DFT results

crystal, symmetry, case, theory, volume [Å3/atom], measured
Y2ScInN4, R3m, -, PET-OMAD-S (machine-learned potential), 13.0, -
Ga3PAsSb, C222, -, DFT-HSE06, 23.9, -
AlB2, P6/mmm, +1.2% uniaxial strain along [11-20], DFT-r2SCAN, 8.5, -
MoRh3Al2, P4/mmm, -, DFT-PBEsol, 13.5, -
Ge, P4_32_12, -1.5% biaxial strain in the (001) plane, DFT-HSE06, 20.3, unstrained Ge (P43212): volume 20.45 Å³/atom (diffraction)
Sr2BaCaMg2P2As2, Cm, -, PET-OMat-S (machine-learned potential), 28.5, -
K2CdZnP2, P-6m2, -, DFT-r2SCAN, 26.2, -
rock salt SnTe, Fm-3m, -, SCAN+rVV10, 31.3, volume 31.55 Å³/atom (diffraction)
Co2ZrGe2, I4/mmm, +0.8% biaxial strain in the (110) plane, DFT-HSE06, 14.4, -
Li4Br2IClF4, Amm2, -, r2SCAN+SOC, 18.1, -
Ta3WMo2, P4/mmm, -, DFT-HSE06, 16.6, -
BiAsSe2Te, P2_1/m, at 3 GPa, vdW-DF-cx, 25.6, -
CaC4O4, I4_1/amd, -, SevenNet-0+D3(BJ) (machine-learned potential), 13.5, -
gamma-CsPbI3, -, -, DFT-PBEsol, 43.7, "volume 47.46 Å³/atom (295 K, diffraction)"
InTaO4, Cmmm, +1.5% biaxial strain in the (001) plane, DFT-HSE06, 12.6, unstrained InTaO4 (P2/c): volume 11.98 Å³/atom (diffraction)
AuLiF6, R-3, -, DFT-PBEsol, 12.7, -